At the DFT (PBEsol) level, monoclinic hafnium(IV) oxide shows a shear modulus (Hill average) of 104.8 GPa and a Young's modulus (Hill average) of 268.1 GPa. In the lab, it shows a shear modulus of 109.2 GPa (powder, sonic resonance at room temperature) and a Young's modulus of 240 GPa (monoclinic, 298 K).
According to GFN1-xTB (tight binding), Ga₅AlP₃As₃ in Pmm2 has a shear modulus (Hill average) of 30.12 GPa and a Young's modulus (Hill average) of 77.24 GPa.
At the PET-OMat-S (machine-learned potential) level, rubidium bismuth telluride (RbBiTe₂) in P6₃/mmc shows a shear modulus (Hill average) of 12.73 GPa, a Young's modulus (Hill average) of 32.48 GPa, an elastic constant C11 of 41.01 GPa, an elastic constant C12 of 16.12 GPa, an elastic constant C13 of 16.17 GPa and an elastic constant C33 of 38.04 GPa.
At the MACE-MPA-0 (machine-learned potential) level, cadmium zinc oxide (CdZn₄O₅) in Imm2 shows a shear modulus (Hill average) of 35.01 GPa, a Young's modulus (Hill average) of 95.54 GPa, a Poisson's ratio (Hill average) of 0.365, a longitudinal speed of sound in a polycrystal of 5.365 km/s, a transverse speed of sound in a polycrystal of 2.477 km/s and an elastic Debye temperature of 351.4 K.
According to optB88-vdW, SiGe in R-3m has a shear modulus (Hill average) of 55.44 GPa, a Young's modulus (Hill average) of 132.0 GPa, an elastic constant C11 of 152.6 GPa, an elastic constant C12 of 35.02 GPa and an elastic constant C13 of 26.35 GPa.
According to r²SCAN+rVV10, lead mercury telluride (PbHgTe₂) in P4/mmm has a shear modulus (Hill average) of 17.40 GPa, a Young's modulus (Hill average) of 46.50 GPa, an elastic constant C11 of 70.19 GPa, an elastic constant C12 of 45.49 GPa, an elastic constant C13 of 25.61 GPa and an elastic constant C33 of 92.38 GPa.
At the GFN1-xTB (tight binding) level, SnGeSi₄ in C222 shows a shear modulus (Hill average) of 35.84 GPa, a Young's modulus (Hill average) of 93.31 GPa, a highest zone-centre vibration of the computed cell of 446.5 cm⁻¹, an energy relative to the Imm2 order of -34.00 meV/atom, a Poisson's ratio (Hill average) of 0.302 and a Vickers hardness (empirical estimate) of 5.412 GPa.
At the SevenNet-0 (machine-learned potential) level, vanadium manganese oxide (VMnO₄) in Cmmm shows a shear modulus (Hill average) of 57.63 GPa and a Young's modulus (Hill average) of 153.3 GPa.